SevenNet-0 (machine-learned potential) gives Ni2 Sb1 Zr1 (space group P6_3/mmc) a lowest optical phonon at the zone centre (negative if imaginary) of 72.92 cm⁻¹. r2SCAN+rVV10 predicts that GaS (space group R-3m) (-2.4% biaxial strain in the (0001) plane) (remark: without LO-TO splitting) has a highest zone-center phonon of 381 cm-1. Experiment gives GaS (3R rhombohedral R-3m) a highest zone-centre phonon of 362 cm⁻¹ (film, Raman).